Simulation summary

compound, space group, system, method, remark, result, measured
Ti2AgAl5, P2, -, MS2, -, DOS within ~0.2 eV of EF 0.595 states/eV per atom, -
InGaTe3, R32, -, r²SCAN+D3(BJ)-ATM, -, DOS within ~0.2 eV of EF 0.127 states/eV per atom, -
VTi3Si4, Pmmm, -, DFT (PBE), -, DOS within ~0.2 eV of EF 0.627 states/eV per atom, -
AsS, Fm-3m, -, DFT (LDA), -, DOS within ~0.2 eV of EF 0.580 states/eV per atom, -
Cd3N, P6322, -, r²SCAN+rVV10, -, DOS within ~0.2 eV of EF 0.321 states/eV per atom, -
LaMn2Ge2, I4/mmm, sheared by +3.38% between the [001] and [100] axes, DFT (PBE), -, DOS within ~0.2 eV of EF 0.670 states/eV per atom; near-EF spin polarization -31.26 %; largest local spin magnetic moment μ_spin 2.125 μ_B; E(ε) − E(0) 5.057 meV/atom; stress in shear 2.627 GPa, "unstrained LaMn2Ge2 (ThCr2Si2-type tetragonal, I4/mmm): ordered moment 3.13 μB (for Mn, 28 K, powder neutron diffraction)"
NbMo3C2N2, Pm, -, optB88-vdW, -, DOS within ~0.2 eV of EF 0.262 states/eV per atom, -
ReSTe, P-3m1, -, DFT (LDA), -, DOS within ~0.2 eV of EF 0.663 states/eV per atom, -
B2 FeRh, Pm-3m, -, DFT (r2SCAN), -, DOS within ~0.2 eV of EF 0.794 states/eV per atom; average vF 3.292 10⁵ m/s; near-EF spin polarization -81.05 %; largest local spin magnetic moment μ_spin 3.379 μ_B, "ordered moment 3.2 μB (CsCl type, for Fe, ferromagnetic phase, above transition, neutron diffraction)"
AgBiGe2P4, I-4, "+2% (001) biaxial strain, out-of-plane dimension fixed", DFT (LDA), -, DOS within ~0.2 eV of EF 0.194 states/eV per atom; E(ε) − E(0) 8.881 meV/atom; average of the two in-plane principal stresses (tension taken as positive) 3.071 GPa, -
YLaSb2Te2, P4mm, -, DFT (PBE), doubtful, DOS within ~0.2 eV of EF 0.149 states/eV per atom, -
LaS, Fm-3m, at the lattice parameters of LaSe, DFT (PBE), -, DOS within ~0.2 eV of EF 0.684 states/eV per atom; average vF 5.991 10⁵ m/s, -
MoOSe, P4/nmm, -, DFT (PBEsol), -, DOS within ~0.2 eV of EF 0.559 states/eV per atom; C11 180.4 GPa; C12 142.2 GPa; C13 18.25 GPa; C33 45.35 GPa; C44 -0.88 GPa, -
ordered Mo0.25W0.75, Fm-3m, -, optB88-vdW, "doubtful: the k-mesh, or the interpolation on it, may be too coarse", DOS within ~0.2 eV of EF 0.511 states/eV per atom; average vF 5.017 10⁵ m/s, -
CoN, F-43m, -, DFT (PBE), -, DOS within ~0.2 eV of EF 0.738 states/eV per atom; average vF 4.927 10⁵ m/s, -
Li2BiNbSe6, P4/m, at 1 GPa, DFT (PBEsol), -, DOS within ~0.2 eV of EF 0.353 states/eV per atom, -
ordered MnSe0.5Te0.5, P-6m2, ε_biax = -0.5% in the (11-20) plane, DFT (PBE), doubtful, DOS within ~0.2 eV of EF 0.094 states/eV per atom, -
Ag3Cu3Sn2, Pmm2, "+2% (001) biaxial strain, out-of-plane dimension fixed", DFT (PBE), -, DOS within ~0.2 eV of EF 0.264 states/eV per atom, -
L10 NiFe, P4/mmm, +1% uniaxial strain parallel to [001], DFT (LDA), -, DOS within ~0.2 eV of EF 0.756 states/eV per atom; average vF 3.814 10⁵ m/s; near-EF spin polarization -5.44 %; largest local spin magnetic moment μ_spin 2.268 μ_B; E(ε) − E(0) 0.716 meV/atom; uniaxial normal stress (compression negative) 2.321 GPa, "unstrained Fe0.5Ni0.5 (alloy, Fm-3m): ordered moment 2.54 μB (single crystal, for Fe, 300 K, disordered, neutron scattering)"
VWC2, Pmm2, ε_biax = -1.5% in the (001) plane, DFT (r2SCAN), -, DOS within ~0.2 eV of EF 0.682 states/eV per atom; average vF 3.067 10⁵ m/s; E(ε) − E(0) 10.70 meV/atom; average of the two in-plane principal stresses (tension taken as positive) -11.88 GPa, -
NiAs-type TiAs, -, -, DFT (LDA), -, DOS within ~0.2 eV of EF 0.791 states/eV per atom; average vF 3.024 10⁵ m/s, -
NiFeOS, R3m, -, DFT (LDA), doubtful, DOS within ~0.2 eV of EF 0.600 states/eV per atom; average vF 1.764 10⁵ m/s; near-EF spin polarization -36.30 %; largest local spin magnetic moment μ_spin 3.064 μ_B, -
B2 MgAu, -, -, DFT (r2SCAN), -, DOS within ~0.2 eV of EF 0.258 states/eV per atom; average vF 13.66 10⁵ m/s; Tm 1319 K, melting point 1150 °C (thermal analysis)
Na2VCS, P-6m2, -, DFT (r2SCAN), -, DOS within ~0.2 eV of EF 0.553 states/eV per atom; near-EF spin polarization 35.56 %; largest local spin magnetic moment μ_spin 1.026 μ_B, -
HfS2, P63/mmc, -, PBE+D3(BJ), doubtful, DOS within ~0.2 eV of EF 0.097 states/eV per atom, -
Ni3AgCuIn, P-6m2, at 5 GPa, PW91, -, DOS within ~0.2 eV of EF 0.611 states/eV per atom, -
RuCoSi2, P21, "-4.5% biaxial strain in the (001) plane, other dimensions held", vdW-DF-cx, -, DOS within ~0.2 eV of EF 0.681 states/eV per atom, -
MoNbCN, Pmm2, -, DFT (PBE), -, DOS within ~0.2 eV of EF 0.149 states/eV per atom, -
Ge2SbGaTe5, P3m1, ε_biax = -0.5% in the (0001) plane, rev-vdW-DF2, -, DOS within ~0.2 eV of EF 0.303 states/eV per atom; E(ε) − E(0) 0.431 meV/atom; average of the two in-plane principal stresses (tension taken as positive) -0.359 GPa, -
Ti3MoRuCo, P4mm, -, DFT (r2SCAN), -, DOS within ~0.2 eV of EF 0.663 states/eV per atom; near-EF spin polarization 5.47 %; largest local spin magnetic moment μ_spin 1.229 μ_B, -
TiTaO4, R-3m, -, WC, -, DOS within ~0.2 eV of EF 0.692 states/eV per atom; near-EF spin polarization 89.97 %; largest local spin magnetic moment μ_spin 0.700 μ_B, -
Pd2Si, P63/mmc, at 3 GPa, DFT (PBEsol), -, DOS within ~0.2 eV of EF 0.455 states/eV per atom, -